First-principles data

r2SCAN predicts that Lu₆AgC₂Bi (R3̄m) has a volume per atom of 21 Å³/atom.
In experiments on SrMgSn (Pnma), the volume is 29.35 Å³/atom (diffraction). PBE predicts that SrMgSn (Pnma) has a volume per atom of 30 Å³/atom.
r2SCAN gives NiTa₃S₆ (P6₃/mcm) a volume per atom of 17 Å³/atom.
r2SCAN predicts that Sc2PtSi (Amm2) has a volume per atom of 19 Å³/atom.
In experiments on KH2PO4 (Fdd2), the volume is 11.85 Å³/atom (diffraction). PBE gives ferroelectric KDP (KH₂PO₄) a volume per atom of 13 Å³/atom.
PBE predicts that LiSc₂Al₃ (R3̄m) has a volume per atom of 18 Å³/atom.
r2SCAN predicts that KAg₃O₂ (R3̄m) has a volume per atom of 21 Å³/atom.
r2SCAN gives CeTcFeB6 (Imm2) a volume per atom of 9 Å³/atom.
Measurements on BaCo2(AsO4)2 (R-3) find a volume of 13.08 Å³/atom (293 K, diffraction). r2SCAN predicts that BaCo₂(AsO₄)₂ (R3̄) has a volume per atom of 13 Å³/atom.
r2SCAN+rVV10 predicts that Zn₂(OH)₄·5H₂O (P1) has a volume per atom of 8 Å³/atom.
r2SCAN+U gives LuNbO₄ (P4/nbm) a volume per atom of 12 Å³/atom.
r2SCAN+rVV10 gives CsBeCl₃ (Pnma) a volume per atom of 27 Å³/atom.